HSE06+D3(BJ) run on C10H6B2F4N4 [C2/m] finished: mean atomic volume = 10.6 Å³ per atom; vs observed: volume = 10.73 Å³/atom (150 K, diffraction)
r2SCAN+D3(BJ) run on AlPSnS [P3m1] finished: m_e* = 0.49 m_0
HSE06+D3 run on Si2HCl5 [P21/c], +3.6% uniaxial strain along [001] finished: maximum first-shell bond length around chlorine = 2.038 Å
rVV10 run on C10H9NO2 [P21], under 4 GPa pressure finished: frequency of the lowest Γ-point optical mode (negative values denote imaginary frequencies) = 52.66 cm^-1
vdW-DF-cx run on SrMg6Al2 [P4/mmm], biaxially strained by +1.5% in the (001) plane, cell otherwise fixed finished: E(ε) − E(0) = 2.710 meV atom⁻¹, mean in-plane stress σ_∥ (positive = tensile) = 1.157 GPa
MACE-MPA-0 (machine-learned potential) run on ZnRuPd6 [P4/mmm] (remark: without LO-TO splitting) finished: highest phonon wavenumber at q = 0 (without LO–TO splitting) = 202 cm^-1
MS2 run on AgCu2Sn4 [R-3m] finished: DOS near E_F (about ±0.2 eV) = 0.405 states/eV per atom
PBEsol run on ZnVO3 [C2/c], NM calculation finished: mean atomic volume = 10.5 Å³ per atom
PBEsol run on NiAlSn [F-43m] finished: ΔH_f = -0.39 eV per atom
r²SCAN run on KGaBr6 [P1] finished: ΔH_f = -1.15 eV per atom
HSE06 run on Sn4Si7C [Pm], +2% biaxial strain in the (010) plane finished: calculated band gap = 0.00 eV
PBEsol run on Mg3Sc2Co2 [C2/m] finished: ΔH_f = -0.11 eV per atom
r²SCAN run on D024 HfPd3 [P63/mmc] (remark: without LO-TO splitting) finished: highest phonon wavenumber at q = 0 (without LO–TO splitting) = 218 cm^-1
optB88-vdW run on Hf2IrPtCu2Al2 [P-4m2], in the Ti2IrPtCu2Al2 lattice finished: DOS near E_F (about ±0.2 eV) = 0.482 states/eV per atom
r2SCANh run on Li2MnBr5 [Cm] finished: net magnetization = 0.00 Bohr magnetons per atom
r²SCAN run on Sn4Si3 [R3m] finished: DOS near E_F (about ±0.4 eV) = 0.098 states/eV per atom
rSCAN run on RbK4CuAs2 [R-3m] (remark: doubtful) finished: hole effective mass m_h* harmonically averaged over directions = 1.119 m_0
PBEsol run on Pb2HgS2Cl2 [C2/m] finished: m_e* = 0.51 m_0
r²SCAN run on Zn4Hg3Se3Te4 [R3m] finished: ΔH_f = -0.43 eV per atom
r²SCAN run on KIBr6 [P-1] (remark: doubtful) finished: m_e* = 0.95 m_0
r²SCAN run on Sc2In2GaN5 [R3m] finished: hole effective mass m_h* harmonically averaged over directions = 0.469 m_0
rSCAN run on SrY2S3 [P-3m1], initial structure: P-3m1, variant 2 finished: DOS near E_F (about ±0.2 eV) = 0.320 states/eV per atom
PET-OMat-S (machine-learned potential) run on Cs2Rh2NiS4 [Fmmm] finished: mean atomic volume = 26.3 Å³ per atom
HSE06 run on MnBBiO [Pmc21] finished: calculated band gap = 0.00 eV
rev-vdW-DF2 run on TiSn4S4Se6 [P3m1] finished: mean atomic volume = 24.2 Å³ per atom
HSE06 run on Ir7In [Fm-3m] (remark: doubtful) finished: DOS near E_F (about ±0.2 eV) = 0.423 states/eV per atom
r2SCAN+rVV10 run on GePt2S4Se2 [P3m1], in the SnPt2S4Se2 lattice (remark: doubtful: the gap is so narrow that the bands may be crossed or inverted) finished: calculated band gap = 0.07 eV
PBEsol run on ordered Mg0.2Hg0.2Zn0.6S [Imm2] finished: ΔH_f = -0.79 eV per atom
TASK run on Si2C3 [C2/m], [100] axis strained uniaxially by -1% finished: hole effective mass m_h* harmonically averaged over directions = 0.368 m_0
MACE-MPA-0+D3(BJ) (machine-learned potential) run on Pd4Te3SeBr8 [Cm] finished: mean atomic volume = 26.1 Å³ per atom
rev-vdW-DF2 run on GaBN2 [P-6m2], under 3 GPa pressure finished: m_e* = 0.43 m_0
PET-OMat-S (machine-learned potential) run on Nb3Fe8Zn [P3m1] (remark: not the ground state) finished: G_Hill = 80.64 GPa, VRH-averaged elastic modulus E = 202.9 GPa, elastic constant C11 = 246.6 GPa, elastic constant C12 = 73.05 GPa, elastic constant C13 = 83.76 GPa, elastic constant C33 = 286.9 GPa